Calculations on FeCoNi (#44) with PBEsol yield a theoretical band gap Eg of 0.0 eV.

Calculations on GeSb2SeTe3 (#8) with HSE06@PBE (remark: doubtful: the step to a band edge, which was taken from another method's bands, may not hold here) yield a theoretical band gap Eg of 0.3 eV.

In experiments on bulk AlP (zincblende, F-43m), the band gap is 2.45 eV (298 K, indirect). With PBE, we obtain for a zinc-blende aluminium phosphide(1 1 0) slab (#216) (17.5 Å film) a theoretical band gap Eg of 1.2 eV.

Calculations on an atomically thin sheet of ordered In0.5Ga0.5S (#160) (2 layers) with LDA yield a theoretical band gap Eg of 1.3 eV.

Calculations on a RuCuBC(0 1 0) slab (#38) (7.0 Å film) with PBEsol yield a theoretical band gap Eg of 0.0 eV.

In experiments on bulk TaNO (P21/c), the band gap is 2.4 eV (powder, metal-loaded photocatalyst). With PBEsol, we obtain for a beta-TaNO(0 0 1) slab (#14) (5.2 Å film) a theoretical band gap Eg of 1.8 eV.

With PW91, we obtain for a NbCo2Al(1 1 0) slab (#123) (7.9 Å film) a theoretical band gap Eg of 0.0 eV.

Calculations on In2GaP2Sb (#156) with PBE yield a theoretical band gap Eg of 0.0 eV.

With LDA, we obtain for Sn8Se5S3 (Cm) a theoretical band gap Eg of 0.7 eV.

With HSE06, we obtain for a sheet of InS a theoretical band gap Eg of 2.6 eV.

Calculations on Si3GeSn2 (#156) with PBE yield a theoretical band gap Eg of 0.0 eV.

Measurements on bulk CdTe (zincblende, F-43m) find a band gap of 1.49 eV (298 K, direct). Calculations on a cubic cadmium(II) telluride(1 1 0) slab (11.7 Å film) with RPBE yield a theoretical band gap Eg of 1.4 eV.

With rVV10, we obtain for SnBiSbSe4 (#160) (remark: doubtful: the gap is so narrow that the bands may be crossed or inverted) a theoretical band gap Eg of 0.1 eV.

With LDA, we obtain for Sn2BiNbO6 (#146) a theoretical band gap Eg of 1.8 eV.

Experiment gives NbOI2 (C2) an optical gap of 1.74 eV (nanostructure, 100 nm, optical absorption). With PBE+D3(BJ), we obtain for an atomically thin sheet of NbOI2 (niobium oxydiiodide) (#5) (1 layer) a theoretical band gap Eg of 0.8 eV.

With PBEsol, we obtain for a Ga3AsSb2(1 0 0) slab (#119) (8.4 Å film) a theoretical band gap Eg of 0.4 eV.

With revPBE, we obtain for the (110) surface of Ba2InBi (Amm2) (5.4 Å film) a theoretical band gap Eg of 0.0 eV.

Calculations on a MnHgSeTe(11-20) slab (#156) (6.6 Å film) with HSE06 (remark: not the ground state) yield a theoretical band gap Eg of 1.5 eV.

With LDA, we obtain for an atomically thin sheet of WSTe (#160) (1 layer) a theoretical band gap Eg of 1.3 eV.

In the lab, bulk CoSe2 (pyrite, Pa-3) shows a band gap of 0 eV (a metal, no gap). Calculations on the (001) surface of cubic CoSe2 (Pa-3) (11.7 Å film) with PBE (remark: doubtful) yield a theoretical band gap Eg of 0.0 eV.

Calculations on an atomically thin sheet of Bi2OS2 with HSE06+D3(BJ) yield a theoretical band gap Eg of 2.8 eV.

Calculations on an atomically thin sheet of ordered Hf0.25Zr0.75Se2 (#164) (3 layers) with HSE06@PBE yield a theoretical band gap Eg of 1.1 eV.

As measured, BN (hexagonal, P63/mmc) has a band gap of 6.4 eV (approximate). Calculations on w-BN (P63mc) with HSE06 yield a theoretical band gap Eg of 6.5 eV.

With PBEsol, we obtain for InAl2N3 (Cm) a theoretical band gap Eg of 1.9 eV.

With r2SCAN+rVV10, we obtain for a (010)-cut slab of WGeSi (about 8 Å thick ({001} on the underlying tetragonal axes), with Pt for the outermost Ge) a theoretical band gap Eg of 0.0 eV.

With HSE06@PBE, we obtain for a sheet of Zr3PtSeS7 a theoretical band gap Eg of 1.5 eV.

When SnSSe (alloy, P-3m1) is measured, the band gap is 1.59 eV (nanostructure, diffuse reflectance). With optB86b-vdW, we obtain for an atomically thin sheet of SnSSe (#12) (3 layers) a theoretical band gap Eg of 0.7 eV.

With r2SCAN+rVV10, we obtain for L12 Ni3Pt (Pm-3m) a theoretical band gap Eg of 0.0 eV.

Calculations on a MoGeSi(1 1 0) slab (#107) (9.3 Å film) with revPBE yield a theoretical band gap Eg of 0.0 eV.

In the lab, bulk AlN (P63mc) shows a band gap of 6.28 eV. With HSE06@PBE, we obtain for a 2H-aluminium nitride(10-10) slab (13.5 Å film) a theoretical band gap Eg of 4.0 eV.

Calculations on a Ge5Si(1 0 0) slab (#44) (4.0 Å film, hydrogen-capped) with HSE06 yield a theoretical band gap Eg of 2.8 eV.

Calculations on the (100) surface of Mg2SnSiN4 (I-4) (11.8 Å film) with HSE06@PBE yield a theoretical band gap Eg of 0.6 eV.